Sr4PtAs2 (I-42d) by r2SCAN+rVV10 -> net magnetic moment 0.00 μB per atom
NaW2SbO8 (P-1) by r2SCAN+rVV10 -> density 6.59 g/cm³, cohesive energy 5.76 eV/atom
ZnB2Se4 (I-4), (103) face by r2SCAN+rVV10 -> surface energy 0.57 J/m²
SrBi2O4 (R-3m) by HSE06+D3 -> electronic permittivity 4.31, lowest optical vibration at Γ 43 cm⁻¹, highest vibration at Γ, with the longitudinal shift 718 cm⁻¹
Au2InSb (Pm), (111) face by r²SCAN -> surface energy 0.56 J/m²
Sc2TcAg (P4/mmm) by r²SCAN -> formation energy -0.30 eV per atom
SrGa2O4 (Pnma), element: Sr by harmonic phonons in HSE06 (as a correction to r2SCAN's) -> lowest optical phonon at Γ (negative if imaginary) by HSE06 85 cm⁻¹, highest phonon at Γ without the LO shift by HSE06 641 cm⁻¹, lowest phonon among the waves that double the cell (negative if imaginary) by HSE06 55 cm⁻¹, most imaginary phonon (negative, or 0 if there is none) by HSE06 0 cm⁻¹, top of the phonon spectrum by HSE06 644 cm⁻¹, mean phonon frequency by HSE06 339 cm⁻¹
NaNiIO6 (P312) by r2SCAN+U -> net magnetic moment 0.00 μB per atom
NaCu2VS4 (P-42m) by r²SCAN -> net magnetic moment 0.00 μB per atom
ThSn2N (P4/nmm) by r2SCAN+rVV10, from the Fermi surface -> mean plasma frequency 3.82 eV
SnSe2 (I-42d), temperature: 300 by Boltzmann equation in PET-MAD, on a structure that the potential relaxed and DFT didn't -> share of the lattice thermal conductivity that is tunnelling between modes at 300 K by the Boltzmann equation in a learned potential 3.00 %, share of the heat-carrying phonons' scattering that is by four-phonon collisions at 300 K by the Boltzmann equation in a learned potential 16.0 %, free path beyond which half of the heat is carried at 300 K by the Boltzmann equation in a learned potential 18.8 nm, lattice thermal conductivity along a at 300 K by the Boltzmann equation in a learned potential 1.38 W/(m K), lattice thermal conductivity along b at 300 K by the Boltzmann equation in a learned potential 1.38 W/(m K), lattice thermal conductivity along c at 300 K by the Boltzmann equation in a learned potential 2.35 W/(m K) [measured: SnSe2 (P-3m1): thermal conductivity = 6.9 W/(m K) (single crystal, in the basal plane, 300 K, laser flash), thermal conductivity = 0.9 W/(m K) (single crystal, along c, 300 K, laser flash)]
Ba7PbBe4Ti7O26 (Cm) by DFT-LDA -> net magnetic moment 0.00 μB per atom
Sr2PbZr3O9 (Pnma) by r²SCAN -> density 6.30 g/cm³, energy above competing phases 12 meV/atom, cohesive energy 6.57 eV/atom
Hf3B2C2 (R-3m) by r²SCAN -> resistivity at 300 K 13.7 μΩ cm
PtAg2H2 (Cmcm), spin-orbit: if heavy by the Boltzmann equation for a metal (on r2SCAN's electron-phonon coupling, with PBEsol's spin-orbit correction) -> phonon-limited resistivity at 300 K in r2SCAN, with any correction for spin-orbit coupling 5.93 μΩ cm, phonon-limited resistivity at 300 K along the best direction 4.03 μΩ cm, ratio of the highest to the lowest resistivity by direction 15.88, mean free path of electrons at 300 K in r2SCAN, with any correction for spin-orbit coupling 31.8 nm, Drude lifetime of the electrons at 300 K in r2SCAN, with any correction for spin-orbit coupling 29.0 fs, resistivity at 300 K of a square wire 8 nm wide in r2SCAN, with any correction for spin-orbit coupling 20.5 μΩ cm
Ba3O2Te (Pmmn) by r2SCAN+rVV10 with the gap of HSE06, with independent particles -> film's extinction coefficient k at 193 nm 1.36, film's refractive index n at 193 nm 2.22
CrMn4Cu2Al5Si6 (P4mm) by r²SCAN -> bulk modulus 182 GPa
HfNb4O8 (Cmce) by r2SCANh -> formation energy -2.85 eV per atom
KBaNb2O6 (Fm-3m) by r²SCAN -> root-mean-square Fermi velocity 6.32 10⁵ m/s, plasma frequency along a 3.83 eV, plasma frequency along b 3.83 eV, plasma frequency along c 3.83 eV
Zn3Al3N5 (R3m), (11-20) face by r²SCAN -> surface energy 1.83 J/m²
LiNiPdSb (P4/nmm), (112) face, spin polarization neglected by r²SCAN -> work function 4.11 eV
Bi4As4O11S (P-1), (010) face by r2SCAN+D4 -> ionization potential 4.11 eV
KSnSb (P63mc) by a fit to the RPA's screening (on r2SCAN's bands) -> inverse range of the screening 1.08 Å⁻¹
inverse perovskite LiSrH3 (Pm-3m) by DD-RSH-CAM with spin-orbit coupling -> computed excess of the least direct gap over the band gap by DD-RSH-CAM 1.21 eV
Sc4TiTaMo4C10 (P-3m1) by r²SCAN -> volume 11.0 Å³ per atom
Na4NpO5 (I4/m) by Boltzmann equation in r2SCAN+U (remark: without scattering by spins) -> lattice thermal conductivity in r2SCAN+U at 300 K in the worst direction 5.41 W/(m K), mean lattice thermal conductivity at 300 K by the Boltzmann equation in r2SCAN+U 6.30 W/(m K)
Bi4(O2)F10 (P-1), (100) face by r2SCAN+rVV10 -> surface energy 0.53 J/m²
iseite (Mn2Mo3O8) by r2SCANh -> formation energy -2.13 eV per atom
ordered Ga2Ge0.5Si0.5Te (I-42m) by r2SCAN+rVV10 -> shear modulus 35 GPa, Young's modulus 88 GPa
ordered RuGe0.5Si0.5 (P2_1), temperature: 600, carriers: holes, doping: 19 by r²SCAN -> mobility of holes at 600 K by AMSET along the second-best axis 21 cm²/(V s), share of polar phonons in the pure crystal's scattering of holes at 600 K 91 %, rate at which polar phonons scatter holes in the pure crystal at 600 K 34.0 per ps, mobility with 10¹⁹ holes per cm³ at 600 K by AMSET 21 cm²/(V s), conductivity with 10¹⁹ holes per cm³ at 600 K by AMSET 1779 S/cm, peak power factor with holes at 600 K by AMSET along the best axis 97.5 μW/(cm K²)
V7SbO20 (P4/n), (100) surface by r2SCAN+rVV10 -> surface energy 0.65 J/m²
Cu3Ge15O26 (Pm), wavelength: 555, thickness: 200 by r2SCAN, from the optical spectrum -> plasma energy of the free electrons 2.07 eV